[HSE06+D3] Zn2HgMgSe4 in I-42m: magnetic moment = 0.00 μB/atom
[r2SCAN] AlZr15Si16 in C2: average volume per atom = 17.5 A^3/atom
[LDA] CuMg2Li2 in R-3m, (01-15) face: surface energy per unit area = 0.93 J/m2
[r2SCAN] FeCu4Ge2S7 in C2: E_f = -0.45 eV/atom
[r2SCAN+rVV10] AlMg3Sr2 in P63/mmc: mass density = 2.65 g cm⁻³, formation energy with respect to competing phases = 19 meV atom⁻¹, cohesion energy = 2.32 eV/atom, N(EF) = 0.59 per eV per atom
[r2SCAN+rVV10] SnMgNd2O6 in P21/c: elastic shear modulus = 81 GPa, Young modulus = 209 GPa
[r2SCAN] Ru5Zr4Y in P4/mmm: E_f = -0.66 eV/atom
[r2SCAN] gamma-TeO2 in P212121, (011) face (remark: about 0.6 eV less on a face of like energy): electron affinity at the semilocal level = 2.90 eV, semilocal IP = 6.39 eV
[HSE06] Li2TeO4 in P4122: computed band-gap energy = 4.58 eV
[r2SCAN+rVV10] SbAs3Te6 in P21/m, spin-paired calculation: E_f = -0.01 eV/atom
[r2SCAN] Rh6Sn4B in P63/mmc: average volume per atom = 17.1 A^3/atom; vs measured: volume = 16.88 Å³/atom (diffraction)
[r2SCAN] InBi3O7 in C2221, (110) face (remark: perhaps lowered by a distortion): surface energy per unit area = 0.48 J/m2